Within r2SCAN+U, TiTcO4 in P-421m is found to have a ρ of 5.39 g/cc and a decomposition energy (negative if stable) of 5 meV/atom.
Within AFQMC on cohesion (with the RPA's size correction), AgCu<sub>2</sub>AsS<sub>4</sub> in I-4, No. 82 is found to have an auxiliary-field QMC cohesive energy E<sub>coh</sub> of 3.38 eV atom⁻¹ and a fraction of the cohesive energy due to electron correlation of 59 %.
Within r2SCAN meta-GGA, Ca3PaHf3TaO14 in R-3m is found to have a modulus of rigidity of 98 GPa and a Young's modulus of 244 GPa.
monocalcium silicate (CaSiO<sub>3</sub>) in C2/c, No. 15 was studied in HSE06 hybrid DFT, where its calculated energy gap equals 6.6 eV.
Within r2SCAN+rVV10, lithium astatide (LiAt) in F-43m, No. 216 is found to have a modulus of rigidity of 4 GPa and a Young's modulus of 12 GPa.
Within r2SCAN meta-GGA, Hf<sub>5</sub>MnSb<sub>2</sub> (hafnium manganese antimonide) in I4/mcm, No. 140 is found to have a formation energy per atom of -0.5 eV atom⁻¹.
PoTeSe in P2<sub>1</sub>3, No. 198 was studied in rev-vdW-DF2, where its V/N equals 33 A^3/atom.
BeSnN2 in Pmc21 was studied in r2SCAN+rVV10, where its ρ equals 5.90 g/cc and its E<sub>coh</sub> equals 4.76 eV atom⁻¹.
Sc(C2N3)(CN2) in Pmma was studied in r2SCAN+rVV10, where its formation energy per atom equals -0.3 eV atom⁻¹.
Within r2SCAN meta-GGA, Ba<sub>3</sub>Cu<sub>2</sub>O<sub>5</sub> (barium copper oxide) in Pmmn, No. 59 is found to have a magnetic moment per atom of 0.0 μB per atom.
Within r2SCAN+rVV10, the Nb-Fe compound NbFe<sub>2</sub> in P6<sub>3</sub>/mmc, No. 194 is found to have a maximum local moment m<sub>max</sub> of 2.51 Bohr magnetons, a magnetization of 1.25 T, a modulus of the electron spin polarization P(E<sub>F</sub>) of 32 % and an energy of the lowest non-ferromagnetic order relative to the ferromagnetic state of 4 meV per magnetic atom.
rhombohedral Ti15MnC8 in R3m (j: 0.89, double counting: fixed, bands: r2scan, kelvin: 600) was studied in r2SCAN+DMFT at 600 K with J = 0.89 eV and a fixed double counting, where its spectral weight on magnetic ions normalised to the total at the poorer edge of the DMFT energy gap, assigned 0 if there is no gap or a broad band sets it equals 0.00 %.
Within HSE06 hybrid DFT, Y<sub>4</sub>Be<sub>4</sub>(BO<sub>4</sub>)[B<sub>3</sub>O<sub>8</sub>(OH)<sub>2</sub>](OH)<sub>6</sub> in P1, No. 1 is found to have a calculated energy gap of 6.3 eV.
W<sub>3</sub>C<sub>2</sub> (tungsten carbide) in Pm, No. 6 was studied in r2SCAN meta-GGA, where its ρ equals 16.47 g/cc, its decomposition energy (negative if stable) equals 75 meV/atom, its E<sub>coh</sub> equals 7.89 eV atom⁻¹ and its density of states at the Fermi energy equals 0.21 per eV per atom.
Within r2SCAN+rVV10, Cu2ZnSnO4 in I-42m is found to have a V/N of 12 A^3/atom.
Within r2SCAN meta-GGA, Ba<sub>2</sub>CaRuSb<sub>3</sub> (barium calcium ruthenium antimonide) in P-1, No. 2 is found to have a V/N of 35 A^3/atom.
Within r2SCAN+rVV10, In<sub>2</sub>VAsSe<sub>6</sub> in P2<sub>1</sub>/m, No. 11 is found to have a formation energy per atom of -0.6 eV atom⁻¹.
Within r2SCAN+rVV10, NbMoMn<sub>3</sub>P<sub>5</sub> (niobium molybdenum manganese phosphide) in Pnnm, No. 58 is found to have a formation energy per atom of -0.7 eV atom⁻¹.
Within r2SCAN+U, Na<sub>3</sub>Cu<sub>3</sub>O<sub>4</sub> (sodium copper oxide) in C2/m, No. 12 is found to have a maximum local moment m<sub>max</sub> of 0.63 Bohr magnetons, a magnetization of 0.00 T and an energy of the lowest non-ferromagnetic order relative to the ferromagnetic state of -3 meV per magnetic atom.
Within r2SCAN meta-GGA, NbRhGe (niobium rhodium germanide) in Pnma, No. 62 is found to have a calculated energy gap of 0.0 eV.
Within r2SCAN meta-GGA, SrTa2S6 in P21/c (no spin) is found to have a calculated direct gap E<sub>g</sub>^dir of 1.12 eV.
Within r2SCAN meta-GGA, tetragonal YMn2Co2Ga2Ge2 in I4mm is found to have a ρ of 7.22 g/cc, a decomposition energy (negative if stable) of 66 meV/atom, an E<sub>coh</sub> of 4.08 eV atom⁻¹ and a density of states at the Fermi energy of 0.40 per eV per atom.
Y<sub>2</sub>ZrN<sub>2</sub>S<sub>2</sub> in I4/mcm, No. 140 was studied in r2SCAN+rVV10, where its ρ equals 3.96 g/cc, its decomposition energy (negative if stable) equals 219 meV/atom and its E<sub>coh</sub> equals 6.32 eV atom⁻¹.
Within r2SCAN+rVV10, Ru3AlSb4 in Cmc21 is found to have a formation energy per atom of -0.2 eV atom⁻¹.
Within r2SCAN meta-GGA, Sm<sub>2</sub>CrCo<sub>3</sub>Si<sub>4</sub> (samarium chromium cobalt silicide) in P-4m2, No. 115 (remark: 4f moments left out; the magnetic order is undecided) is found to have a magnetic moment per atom of 0.3 μB per atom.
AcNbO<sub>4</sub> (actinium niobium oxide) in I4<sub>1</sub>/a, No. 88 was studied in r2SCAN meta-GGA, where its formation energy per atom equals -3.4 eV atom⁻¹.
(C<sub>2</sub>H<sub>5</sub>ON)(As<sub>4</sub>O<sub>6</sub>) in P-1, No. 2 was studied in HSE06+D3, where its formation energy per atom equals -0.8 eV atom⁻¹.
Within r2SCAN+rVV10, Ru2Pd3Sb5 in Pmn21 is found to have a formation energy per atom of -0.3 eV atom⁻¹.
Within r2SCAN+rVV10, PbSnS<sub>3</sub> (lead tin sulfide) in Pnma, No. 62 is found to have a magnetic moment per atom of 0.0 μB per atom.
A (101) slab of TiVAs<sub>2</sub> (titanium vanadium arsenide) in P2<sub>1</sub>/m, No. 11 was studied in DFT (PBEsol), where its surface energy σ equals 1.5 J m-2.
Within the RPA on formation and cohesion (on r2SCAN's orbitals), YPdGe (yttrium palladium germanide) in Pnma, No. 62 is found to have an ACFDT-RPA formation energy of -1.05 eV atom⁻¹ and a RPA atomization energy per atom of 4.96 eV atom⁻¹.
Within r2SCAN meta-GGA, Ti<sub>4</sub>Cu<sub>2</sub>O (titanium copper oxide) in Fd-3m, No. 227 is found to have a V/N of 13 A^3/atom. Measurements on it find a volume of 13.35 Å³/atom (diffraction).